{"formula": "wurtzite MgTe", "sg": "P6_3mc, no. 186", "case": "+0.75% biaxial strain parallel to (0001)", "xc": "WC", "volume [Å3/atom]": 33.6, "lab value": "unstrained MgTe (P63mc): volume 33.00 Å³/atom (diffraction)"}